First-principles data

DFT (r2SCAN) predicts that Ga3Al3P5As (Pmm2, No. 25) has an electron effective mass m* of 0.49 m_e.
DFT (PBEsol) predicts that CsH2PO4 (P21) (remark: without LO-TO splitting) has a top zone-centre optical mode of 2385 1/cm. Experiment gives CsH2PO4 (P21) a highest zone-centre phonon of 2680 cm⁻¹ (80 K, Raman).
DFT (PBE) predicts that Cd3SeTe2 (I-4m2, No. 119) has an electron effective mass m* of 0.04 m_e.
PBE0@PBE gives Ga2Al3P3As2 (Cm, No. 8) a computed smallest direct gap of 3.123 eV.
PET-OMAD-S (machine-learned potential) predicts that B2NP (P3m1, No. 156) has a Hill shear modulus of 161.4 GPa, an E_Hill of 386.9 GPa, a second-order elastic constant C11 of 378.6 GPa, a second-order elastic constant C12 of 83.33 GPa, a second-order elastic constant C13 of 108.9 GPa and a second-order elastic constant C33 of 618.4 GPa.
DFT (PBEsol) gives Al2PAs (R3m, No. 160) a Hill shear modulus of 42.50 GPa, an E_Hill of 108.2 GPa, a second-order elastic constant C11 of 144.2 GPa, a second-order elastic constant C12 of 51.22 GPa and a second-order elastic constant C13 of 42.18 GPa.
RPBE predicts that Au3In3N2Sb2 (P4mm, No. 99) (at 2 GPa) has a cell volume per atom of 22 Å3/atom.
DFT (PBEsol) predicts that HfSi5Ge6 (C2, No. 5) (remark: without LO-TO splitting) has a top zone-centre optical mode of 387 1/cm.